Compound & Space group & Case & Functional & Remark & Result & experimental value \\
\hline
Pb4SnCGe4 & I-4m2, tetragonal & - & SevenNet-l3i5 (machine-learned potential) & - & V/N 29.7 Å³ per atom & - \\
WTiPt2 intermetallic & Cmmm, orthorhombic & - & RPA@r²SCAN & - & enthalpy of formation -0.58 eV per atom & - \\
Pb3CdSe4 & I4/mmm & - & GFN1-xTB (tight binding) & without LO-TO splitting & ω_max(Γ) 174 cm⁻¹ & - \\
uranium zirconium oxide UZr2O6 & C2/m, monoclinic & - & MACE-MPA-0 (machine-learned potential) & - & V/N 14.7 Å³ per atom & - \\
TlSe-type GaInTe2 & - & (100) plane strained biaxially by -2% & MACE-MPA-0 (machine-learned potential) & - & energy relative to the unstrained structure 4.083 meV per atom; ⟨σ_∥⟩ (tension positive) -1.064 GPa & - \\
LaSeF & P63/mmc & - & PBEsol & - & min. optical phonon freq. at Γ (imag. as negative) 80.53 cm⁻¹; orientationally averaged electronic relative permittivity ε_r,∞ 6.554; mean long-wavelength refractive index 2.560 & - \\
RbScHf2O6 & P4/mmm & - & PBEsol & - & elastic modulus C13 46.40 GPa; elastic modulus C33 381.4 GPa; elastic modulus C44 45.81 GPa; VRH Poisson's ratio 0.271; polycrystalline P-wave velocity 6.260 km s⁻¹; transverse elastic wave velocity in the polycrystal 3.507 km s⁻¹ & - \\
Ca2In intermetallic & Pnma, orthorhombic & - & r²SCAN & - & V/N 32.2 Å³ per atom & volume 32.53 Å³/atom (diffraction) \\
C22H14N2 & P21/c & at 3 GPa & DD-RSH-CAM & - & theoretical band gap 3.30 eV & - \\
palladium iridium silicide PdIr2Si2 & P-3m1, trigonal & - & PBEsol & - & enthalpy of formation -0.58 eV per atom & - \\
Y2NiZn & P4/mmm & - & r²SCAN+rVV10 & - & V/N 20.6 Å³ per atom & - \\
manganese aluminum germanide MnAl2Ge & Cmcm, orthorhombic & (010)-plane biaxial strain: +3%, cell clamped out of plane & PBEsol & doubtful & energy relative to the unstrained structure 22.17 meV per atom & - \\
Li2SnF6 & P321 & +2% biaxial strain in the (10-10) plane & PBEsol & - & theoretical minimum direct band gap 5.399 eV & - \\
silicon monosulfide & Cmc21, orthorhombic & ε_[100] = +0.75%, uniaxial & HSE06+D3(BJ) & - & V/N 21.4 Å³ per atom & - \\
cesium telluride Cs2Te3 & Cmc21, orthorhombic & - & SCAN & - & conduction-band effective mass 0.42 m₀ & - \\
magnesium vanadium oxide Mg3VO4 & Cmmm, orthorhombic & - & r²SCAN & - & V/N 9.4 Å³ per atom & - \\
AlAuGeSe4 & I-4, tetragonal & fixed AuAlSiSe4 cell & HSE06 & - & theoretical minimum direct band gap 1.929 eV; arithmetic mean of the Voigt and Reuss shear moduli 22.26 GPa; VRH-averaged elastic modulus E 57.07 GPa; elastic modulus C11 61.77 GPa; elastic modulus C12 30.04 GPa; elastic modulus C13 36.14 GPa & - \\
lanthanum vanadium oxide LaV2O6 & C2/m, monoclinic & (010) plane strained biaxially by +3% & PET-OMat-S (machine-learned potential) & - & V/N 17.1 Å³ per atom & - \\
Ta6FeP2 & P-62m & - & r²SCAN & - & V/N 15.6 Å³ per atom & - \\
mercury lead sulfide Hg2PbS3 & P-3m1, trigonal & - & LDA & - & N(E) within ~0.2 eV of E_F 0.150 states/eV per atom & - \\
SnRb2ClBr5 & I4mm, tetragonal & - & r²SCAN & doubtful & directionally averaged hole effective mass (harmonic mean) 1.152 m₀ & - \\
zirconium cobalt nickel silicide Zr4Co3NiSi4 & Pm, monoclinic & +2.25% shear deformation between [010] and [001] & r²SCAN & - & N(E) within ~0.4 eV of E_F 0.652 states/eV per atom; energy relative to the unstrained structure 2.974 meV per atom; shear stress 2.873 GPa & - \\
Sc4P2Se3 & C2/m, monoclinic & - & r²SCAN & - & V/N 22.8 Å³ per atom & - \\
B2NP & Pmma, orthorhombic & - & PET-MAD-S 1.6+D3(BJ) (machine-learned potential) & - & V/N 12.0 Å³ per atom & - \\